Computed values

crystal & symmetry & measured & functional & remark & result \\
\hline
CrTiCN & Cm & - & DFT-LDA & doubtful: it includes the strain energy of another functional's geometry & heat of formation -0.91 eV/atom \\
Sr2Ni7Cd3O14 & C2/m & - & PBE+U & - & unit cell dimension a 11.71 Å; unit-cell parameter b 5.786 Å; c-axis length 9.404 Å; angle β between the conventional lattice vectors a and c 91.90 deg \\
GaAlNP & P3m1 & - & DFT (PBE) & - & elastic modulus C$_{44}$ 49.35 GPa \\
europium monoxide & R3m & EuO (Fm-3m): volume 17.01 Å³/atom (diffraction) & CHGNet 0.3.0 (machine-learned potential) & not the ground state & V/N 21.0 A^3/atom \\